PbMgSeTe in P3m1 | PET-MAD-S 1.6 (machine-learned potential) | formation energy -0.8 eV/atom
BaSrTi2O6 in Fm-3m, +1.6% uniaxial strain parallel to [001] | DFT-PBE | volume 13 Å³/atom
BiSbO4 in P21/c, under biaxial strain of -3% in the (001) plane | SevenNet-l3i5+D3(BJ) (machine-learned potential) | energy relative to the unstrained cell 7.117 meV/atom | mean in-plane stress, positive in tension -1.305 GPa
NaLiNb2O6 in R3, under biaxial strain of +2.4% in the (0001) plane | DFT-PBEsol | lattice constant a 5.464 Å | lattice constant c 13.62 Å | density 4.409 g/cm³ | mean distance to the nearest neighbour 1.968 Å | shortest distance from Nb to its first shell of neighbours 1.888 Å | longest distance from Nb to its first shell of neighbours 2.122 Å
TiWAl6 in Cmmm | DFT-PBEsol | formation energy -0.3 eV/atom
W2Mo2S5Se3, two-dimensional crystal, in-plane uniaxial ε = +3.6%, ⊥ shortest lattice translation | optB88-vdW | electron effective mass 0.42 m_e
KScHf2O6 in Amm2 | SCAN (remark: doubtful: it includes the strain energy of another functional's geometry) | formation energy -3.5 eV/atom
NiZnTe3O8 in C2 | PBE+U | lattice constant a 12.68 Å | lattice constant b 5.305 Å | lattice constant c 11.80 Å | β of the conventional cell 98.80 °
Mg3PAs in Cmme | DFT-PBEsol | volume 22 Å³/atom
InGa5PAs5 in Cm, +1.5% biaxial strain in the (010) plane | GFN1-xTB (tight binding) | energy relative to the unstrained cell 4.020 meV/atom | mean in-plane stress, positive in tension 1.775 GPa
Os2P2NCl in Pc | DFT (LDA) | volume 14 Å³/atom
antifluorite Na2O, +2.4% uniaxial strain parallel to [111] | GW (G₀W₀@PBE) | theoretical smallest direct gap 3.391 eV
TiCo2Bi in Fm-3m | DFT-PBE | formation energy 0.1 eV/atom
BiGaO3 in R-3 | revTPSS | theoretical band gap 3.0 eV
wurtzite InN in P63mc, +1% biaxial strain in the (0001) plane | GFN1-xTB (tight binding) | volume 18 Å³/atom [lab value: unstrained InN (P63mc): volume = 15.39 Å³/atom (diffraction)]
NaAg4Cl5 in C2/m | PET-MAD-S 1.6 (machine-learned potential) | bulk modulus 42 GPa